{"compound": "rhombohedral Al2AsSb", "space_group": "#160", "method": "PET-OMAD-S (machine-learned potential)", "elastic constant C44 [GPa]": 28.33}
{"compound": "hexagonal HfSiC2", "space_group": "#186", "method": "SevenNet-0 (machine-learned potential)", "elastic constant C44 [GPa]": 59.46, "Poisson's ratio (Hill average)": 0.341, "longitudinal speed of sound in a polycrystal [km/s]": 6.160, "transverse speed of sound in a polycrystal [km/s]": 3.023, "elastic Debye temperature [K]": 432.0}
{"compound": "rhombohedral LuAl3O6", "space_group": "#146", "method": "PBE", "elastic constant C44 [GPa]": 94.51, "Poisson's ratio (Hill average)": 0.273, "longitudinal speed of sound in a polycrystal [km/s]": 7.351, "transverse speed of sound in a polycrystal [km/s]": 4.105, "elastic Debye temperature [K]": 635.4}
{"compound": "hexagonal MoTaN2", "space_group": "#194", "method": "MACE-MPA-0 (machine-learned potential)", "elastic constant C44 [GPa]": 141.0, "Poisson's ratio (Hill average)": 0.324, "longitudinal speed of sound in a polycrystal [km/s]": 7.302, "transverse speed of sound in a polycrystal [km/s]": 3.730, "elastic Debye temperature [K]": 569.9}
{"compound": "rhombohedral CuCo", "space_group": "#166", "method": "MACE-MPA-0 (machine-learned potential)", "elastic constant C44 [GPa]": 61.85, "Poisson's ratio (Hill average)": 0.308, "longitudinal speed of sound in a polycrystal [km/s]": 5.591, "transverse speed of sound in a polycrystal [km/s]": 2.944, "elastic Debye temperature [K]": 434.8}
{"compound": "gold", "method": "PBE", "elastic constant C44 [GPa]": 26.46, "Poisson's ratio (Hill average)": 0.437, "longitudinal speed of sound in a polycrystal [km/s]": 3.009, "transverse speed of sound in a polycrystal [km/s]": 1.008, "elastic Debye temperature [K]": 130.4, "experiment": "C44 = 42 GPa (fcc, 298 K), Poisson's ratio = 0.42 (fcc), longitudinal speed of sound = 3.24 km/s (polycrystal, 295 K), transverse speed of sound = 1.19 km/s (polycrystal), Debye temperature = 170 K (fcc, 298 K)"}
{"compound": "trigonal MnFe2Ni9", "space_group": "#164", "method": "MEAM (force field)", "elastic constant C44 [GPa]": 73.51, "Poisson's ratio (Hill average)": 0.303, "longitudinal speed of sound in a polycrystal [km/s]": 5.841, "transverse speed of sound in a polycrystal [km/s]": 3.106, "elastic Debye temperature [K]": 461.0}
{"compound": "hexagonal HfNbN2", "space_group": "#174", "method": "PET-OMat-S (machine-learned potential)", "elastic constant C44 [GPa]": 150.1, "Poisson's ratio (Hill average)": 0.261, "longitudinal speed of sound in a polycrystal [km/s]": 6.618, "transverse speed of sound in a polycrystal [km/s]": 3.763, "elastic Debye temperature [K]": 540.8}